Computed values

GaSnI3 (space group R-3) / r2SCAN+rVV10 / G-modulus: 4 GPa / elastic modulus: 12 GPa
In4(P2O7)3 (space group C2), carriers: electrons / HSE06 with spin-orbit coupling where it matters, over all directions / electron effective mass m*: 0.48 m₀
La8Ti7WMoSb7O48 (space group P312) / DFT-r2SCAN (remark: the magnetic order is undecided) / magnetic moment per atom: 0.04 μB/atom
CsBa6TiRu4O18 (space group P-3m1) / r2SCAN+rVV10 / formation energy from the elements: -2.34 eV atom⁻¹
LaO(O2) (space group Cmcm) / DFT-r2SCAN / formation energy from the elements: -2.30 eV atom⁻¹
ReIr (space group P-6m2) / DFT-r2SCAN / incompressibility: 398 GPa
Ba11PbBi8Te4O36 (space group P1) / DFT-r2SCAN / magnetic moment per atom: 0.00 μB/atom
ordered AlAs0.25P0.75 (space group P63mc) / DFT-r2SCAN / average volume per atom: 21.1 Å³/atom
BiPS4 (space group Ibca) / derived from HSE06, and from the study of self-trapping (r2SCAN+rVV10, with the carrier's self-interaction removed), with any spin-orbit correction / calculated Eg (incl. any SOC shift) − STH level depth: 0.85 eV
CsCuWTe4 (space group I-4), (110) surface / DFT-r2SCAN / E_surf: 0.14 J m-2
Sb8Te9 (space group R-3m) / r2SCAN+rVV10 / formation energy from the elements: -0.12 eV atom⁻¹
Li3OF (space group Pm-3m) / EOM-CCSD / average optical absorption energy of the F center from EOM-CCSD: 5.70 eV / lowest F-center absorption energy (EOM-CCSD): 5.70 eV / F-center band splitting (EOM-CCSD): 0.00 eV
PdAuBi3 (space group Pm) / r2SCAN+rVV10 / formation energy from the elements: -0.09 eV atom⁻¹
AlSb (space group Pnnm) / r2SCAN+rVV10 / average volume per atom: 30.0 Å³/atom; vs measured: AlSb (F-43m): volume = 28.86 Å³/atom (diffraction)
Ir5Si4 (space group P2/m), (10-1) facet / DFT-r2SCAN / E_surf: 1.84 J m-2
Zr2BN (space group P63/mmc), (10-13) facet / DFT-r2SCAN / work function Φ: 3.50 eV